MnNi3 (Pm-3m): theory against experiment

Band gap. Calculations give 0.00 eV with LAK. Experiment gives 0 eV (ordered fcc, metallic, no gap).

Volume. Calculations give 11.44 Å³/atom with MACE-MPA-0 (machine-learned potential), 11.2 Å³/atom with optB88-vdW and 10.32 Å³/atom with DFT (LDA). Experiment gives 11.60 Å³/atom (diffraction).

Lattice constant a. Calculations give 3.456 Å with DFT (LDA). Experiment gives 3.593 Å (diffraction).

Net moment. Calculations give 1.027 μB/atom with DFT (LDA), 1.181 μB/atom with optB88-vdW, 1.376 μB/atom with LAK, 1.12 μB/atom with RPBE and 1.095 μB/atom with DFT-PBE. Experiment gives 1.015 μB (saturation moment per atom, ordered, annealed 3 weeks at 470 C, extrapolated to infinite field and 0 K, specific magnetization), 1.1 μB (saturation moment per atom, Cu3Au type, 0 K, ordered state) and 1.02 μB (saturation moment per atom, Cu3Au type (L1_2)).